DFT results

Task: estimate the MACE-MPA-0 (machine-learned potential) result for rhombohedral MoN2Zr [#166].
Answer: Hill-averaged shear modulus GH 69.48 GPa, E_VRH 189.0 GPa, elastic constant C11 322.7 GPa, elastic constant C12 179.5 GPa, elastic constant C13 188.0 GPa and elastic constant C33 272.6 GPa

Q: What does SevenNet-0 (machine-learned potential) give for Rb2Sn2O5 [P4/mmm]?
A: The Hill-averaged shear modulus GH is 38.07 GPa, the E_VRH is 97.88 GPa, the elastic constant C11 is 149.5 GPa, the elastic constant C12 is 109.6 GPa, the elastic constant C13 is 31.31 GPa and the elastic constant C33 is 95.36 GPa.

Task: estimate the SevenNet-0 (machine-learned potential) result for orthorhombic ordered Ba0.5Sr0.5RuO3 [#44].
Answer: Hill-averaged shear modulus GH 33.70 GPa and E_VRH 93.75 GPa

Task: estimate the GFN1-xTB (tight binding) result for monoclinic ordered GaP0.5As0.5 [#8].
Answer: Hill-averaged shear modulus GH 33.04 GPa, E_VRH 84.32 GPa, νH 0.276, empirically estimated Vickers hardness 4.989 GPa, polycrystalline longitudinal sound velocity 4.930 km s⁻¹ and polycrystalline transverse sound velocity 2.741 km s⁻¹

Task: estimate the EAM (force field) result for tetragonal AgAl5MoW [#123].
Answer: Hill-averaged shear modulus GH 24.23 GPa, E_VRH 64.60 GPa, elastic constant C11 97.78 GPa, elastic constant C12 70.18 GPa, elastic constant C13 50.20 GPa and elastic constant C33 67.48 GPa

Q: What does MACE-MPA-0 (machine-learned potential) give for rhombohedral lithium indium oxide [#166]?
A: The Hill-averaged shear modulus GH is 42.73 GPa, the E_VRH is 111.3 GPa, the elastic constant C11 is 219.5 GPa, the elastic constant C12 is 78.08 GPa, the elastic constant C13 is 34.86 GPa and the elastic constant C33 is 142.9 GPa.

Q: What does PET-OMat-S (machine-learned potential) give for monoclinic Al5Ni [#12]?
A: The Hill-averaged shear modulus GH is 35.86 GPa, the E_VRH is 96.00 GPa, the νH is 0.339, the polycrystalline longitudinal sound velocity is 6.382 km s⁻¹, the polycrystalline transverse sound velocity is 3.153 km s⁻¹ and the Debye temperature from elastic constants is 428.7 K.

Q: What does Stillinger-Weber (force field) give for rhombohedral ordered ZnSe0.4Te0.6 [#160]?
A: The Hill-averaged shear modulus GH is 30.22 GPa, the E_VRH is 79.72 GPa, the elastic constant C11 is 123.4 GPa, the elastic constant C12 is 57.87 GPa, the elastic constant C13 is 47.07 GPa and the elastic constant C33 is 112.2 GPa.

Q: What does Stillinger-Weber (force field) give for orthorhombic ordered Hg0.8Cd0.2Te [#44]?
A: The Hill-averaged shear modulus GH is 15.43 GPa, the E_VRH is 41.28 GPa, the νH is 0.338, the polycrystalline longitudinal sound velocity is 2.870 km s⁻¹, the polycrystalline transverse sound velocity is 1.421 km s⁻¹ and the Debye temperature from elastic constants is 147.0 K.
Experimentally, Hg0.8Cd0.2Te (alloy, F-43m) has a Young's modulus of 48.1 GPa (single crystal, (111) face, Bridgman-grown).

Q: What does DFT (LDA) give for wurtzite GaN [P63mc]?
A: The Hill-averaged shear modulus GH is 111.4 GPa, the E_VRH is 281.7 GPa, the elastic constant C11 is 360.3 GPa, the elastic constant C12 is 135.3 GPa and the elastic constant C13 is 98.72 GPa.
In the lab, it shows a shear modulus of 118 GPa, a Young's modulus of 294 GPa, a C11 of 373 GPa (wurtzite, 300 K), a C12 of 129.2 GPa (wurtzite, single crystal, 303 K, resonant ultrasound spectroscopy with laser-Doppler interferometry) and a C13 of 106 GPa (single crystal, 300 K).

Q: What does DFT (LDA) give for rhombohedral germanium monotelluride?
A: The Hill-averaged shear modulus GH is 36.86 GPa, the E_VRH is 88.25 GPa, the elastic constant C11 is 114.9 GPa, the elastic constant C12 is 19.87 GPa and the elastic constant C13 is 28.75 GPa.
Measurements on it find a shear modulus of 20 GPa (resonant ultrasound spectroscopy at room temperature) and a Young's modulus of 50.9 GPa (resonant ultrasound spectroscopy at room temperature).

Q: What does MACE-MPA-0+D3(BJ) (machine-learned potential) give for m-hafnium dioxide?
A: The Hill-averaged shear modulus GH is 89.67 GPa, the E_VRH is 233.1 GPa, the νH is 0.300, the polycrystalline longitudinal sound velocity is 5.579 km s⁻¹, the polycrystalline transverse sound velocity is 2.983 km s⁻¹ and the Debye temperature from elastic constants is 438.7 K.
As measured, it has a shear modulus of 109.2 GPa (powder, sonic resonance at room temperature), a Young's modulus of 240 GPa (monoclinic, 298 K) and a Debye temperature of 484 K (polycrystal, from elastic constants, from sonic-resonance elastic moduli). As measured, HfO2 (phase not stated) has a Poisson's ratio of 0.2.

Q: What does PET-OMat-S (machine-learned potential) give for cubic rubidium chloride [#225] (lattice fixed to that of KCl)?
A: The Hill-averaged shear modulus GH is 9.50 GPa, the E_VRH is 25.67 GPa, the elastic constant C11 is 66.37 GPa, the elastic constant C12 is 9.70 GPa, the elastic constant C44 is 3.59 GPa and the νH is 0.350.
When unstrained RbCl (NaCl structure, Fm-3m) is measured, the Young's modulus is 19.73 GPa (polycrystal, 298 K, Voigt-Reuss-Hill average of single-crystal constants, from single-crystal elastic constants). When unstrained RbCl (rock salt, Fm-3m) is measured, the shear modulus is 7.63 GPa (295 K, Hill average from single-crystal stiffnesses, ultrasonic pulse) and the Poisson's ratio is 0.295 (298 K, Hill average of single-crystal elastic constants, ultrasonic pulse).

Task: estimate the PET-MAD-S 1.6 (machine-learned potential) result for rhombohedral Al2NP [#160].
Answer: Hill-averaged shear modulus GH 67.69 GPa, E_VRH 171.3 GPa, elastic constant C11 205.7 GPa, elastic constant C12 59.96 GPa, elastic constant C13 71.62 GPa and elastic constant C33 292.7 GPa

Q: What does PET-OMat-S (machine-learned potential) give for rhombohedral AlP2Sc [#160]?
A: The Hill-averaged shear modulus GH is 16.68 GPa, the E_VRH is 46.24 GPa, the elastic constant C11 is 98.45 GPa, the elastic constant C12 is 45.48 GPa, the elastic constant C13 is 48.65 GPa and the elastic constant C33 is 130.4 GPa.

Task: estimate the revPBE result for rock-salt silver(I) chloride [#225].
Answer: Hill-averaged shear modulus GH 4.94 GPa, E_VRH 14.11 GPa, elastic constant C11 36.96 GPa, elastic constant C12 30.86 GPa and elastic constant C44 6.82 GPa
Measurements on it find a shear modulus of 8.1 GPa (rock salt, 300 K, Hill average of single-crystal constants, ultrasonic pulse), a Young's modulus of 20 GPa, a C11 of 59.85 GPa (NaCl type, single crystal, 300 K, adiabatic), a C12 of 36.2 GPa (single crystal, 293 K, ultrasonic) and a C44 of 6.25 GPa (single crystal, 293 K, ultrasonic).

Task: estimate the PET-OMat-S (machine-learned potential) result for trigonal ordered Cd0.625Zn0.375S0.875Se0.125 [#156].
Answer: Hill-averaged shear modulus GH 20.61 GPa, E_VRH 54.99 GPa, elastic constant C11 79.89 GPa, elastic constant C12 42.03 GPa, elastic constant C13 37.44 GPa and elastic constant C33 105.5 GPa

Task: estimate the RPBE result for cubic strontium fluoride.
Answer: Hill-averaged shear modulus GH 28.50 GPa, E_VRH 73.01 GPa, elastic constant C11 104.7 GPa, elastic constant C12 30.95 GPa and elastic constant C44 23.96 GPa
When it is measured, the shear modulus is 34.6 GPa (fluorite, 300 K, Hill average of single-crystal constants, ultrasonic pulse), the Young's modulus is 89.1 GPa (300 K, Hill average of single-crystal elastic constants), the C11 is 123.5 GPa (fluorite, single crystal, 300 K, ultrasonic), the C12 is 43.05 GPa (fluorite, single crystal, 300 K, ultrasonic) and the C44 is 30.4 GPa (single crystal).

Task: estimate the PBE+D4 result for CsI [P63/mmc] (at 1 GPa).
Answer: Hill-averaged shear modulus GH 2.97 GPa, E_VRH 8.32 GPa, elastic constant C11 13.90 GPa, elastic constant C12 13.30 GPa and elastic constant C13 12.96 GPa
In the lab, CsI (CsCl type, Pm-3m) at ambient pressure shows a shear modulus of 7.37 GPa (286 K, Hill average from single-crystal constants, ultrasonic pulse). In the lab, CsI (Pm-3m) at ambient pressure shows a Young's modulus of 18 GPa.

Q: What does PET-MAD-S 1.6 (machine-learned potential) give for tetragonal Au4IN [#119]?
A: The Hill-averaged shear modulus GH is 19.02 GPa, the E_VRH is 53.32 GPa, the elastic constant C11 is 107.7 GPa, the elastic constant C12 is 70.14 GPa, the elastic constant C13 is 84.95 GPa and the elastic constant C33 is 138.3 GPa.

Task: estimate the EAM (force field) result for tetragonal TiW2 [#139].
Answer: Hill-averaged shear modulus GH 113.6 GPa, E_VRH 290.9 GPa, elastic constant C11 361.6 GPa, elastic constant C12 159.7 GPa, elastic constant C13 161.9 GPa and elastic constant C33 304.7 GPa

Task: estimate the MACE-MPA-0 (machine-learned potential) result for orthorhombic AgCsO [#63].
Answer: Hill-averaged shear modulus GH 7.44 GPa, E_VRH 20.13 GPa, νH 0.353, polycrystalline longitudinal sound velocity 2.658 km s⁻¹, polycrystalline transverse sound velocity 1.268 km s⁻¹ and Debye temperature from elastic constants 135.6 K

Q: What does PET-OMat-S (machine-learned potential) give for GeSi7 [P-43m]?
A: The Hill-averaged shear modulus GH is 58.85 GPa, the E_VRH is 143.1 GPa, the elastic constant C11 is 143.2 GPa, the elastic constant C12 is 54.11 GPa, the elastic constant C44 is 70.94 GPa and the νH is 0.215.

Task: estimate the PET-OMAD-S (machine-learned potential) result for zinc-blende Si0.5Ge0.5.
Answer: Hill-averaged shear modulus GH 46.44 GPa, E_VRH 115.9 GPa, elastic constant C11 120.8 GPa, elastic constant C12 54.38 GPa and elastic constant C44 58.12 GPa

Task: estimate the PET-OMAD-S+D3(BJ) (machine-learned potential) result for rhombohedral AsNaSSe [#160].
Answer: Hill-averaged shear modulus GH 34.28 GPa, E_VRH 84.02 GPa, elastic constant C11 108.3 GPa, elastic constant C12 27.38 GPa, elastic constant C13 26.14 GPa and elastic constant C33 86.04 GPa

Q: What does PET-OMat-S (machine-learned potential) give for monoclinic Ag3BiIn4 [#6]?
A: The Hill-averaged shear modulus GH is 8.47 GPa and the E_VRH is 23.85 GPa.

Q: What does PET-OMAD-S (machine-learned potential) give for trigonal N4Ti3W [#164]?
A: The Hill-averaged shear modulus GH is 173.0 GPa, the E_VRH is 431.3 GPa, the elastic constant C11 is 490.1 GPa, the elastic constant C12 is 139.9 GPa, the elastic constant C13 is 168.3 GPa and the elastic constant C33 is 648.1 GPa.

Q: What does MACE-MPA-0 (machine-learned potential) give for monoclinic Fe2GaP [#4]?
A: The Hill-averaged shear modulus GH is 74.44 GPa, the E_VRH is 190.5 GPa, the νH is 0.279, the polycrystalline longitudinal sound velocity is 5.645 km s⁻¹, the polycrystalline transverse sound velocity is 3.124 km s⁻¹ and the Debye temperature from elastic constants is 458.3 K.

Task: estimate the DFT-PBEsol result for tetragonal ordered Cd0.5Hg0.5S [#115].
Answer: Hill-averaged shear modulus GH 16.60 GPa, E_VRH 45.64 GPa, elastic constant C11 89.66 GPa, elastic constant C12 38.82 GPa and elastic constant C13 54.74 GPa

Q: What does MACE-MPA-0 (machine-learned potential) give for rhombohedral LaO6Ru2Ti [#146]?
A: The Hill-averaged shear modulus GH is 34.52 GPa, the E_VRH is 97.13 GPa, the elastic constant C11 is 229.8 GPa, the elastic constant C12 is 160.5 GPa, the elastic constant C13 is 147.6 GPa and the elastic constant C33 is 201.1 GPa.

Q: What does MACE-MPA-0+D3(BJ) (machine-learned potential) give for rhombohedral Al5N6Sc [#155]?
A: The Hill-averaged shear modulus GH is 107.1 GPa, the E_VRH is 274.9 GPa, the elastic constant C11 is 341.0 GPa, the elastic constant C12 is 223.4 GPa, the elastic constant C13 is 131.8 GPa and the elastic constant C33 is 284.4 GPa.

Q: What does PET-OMAD-S (machine-learned potential) give for Na4CdTl3 [P-4m2]?
A: The Hill-averaged shear modulus GH is 9.64 GPa, the E_VRH is 25.31 GPa, the elastic constant C11 is 43.04 GPa, the elastic constant C12 is 3.98 GPa, the elastic constant C13 is 20.47 GPa and the elastic constant C33 is 26.73 GPa.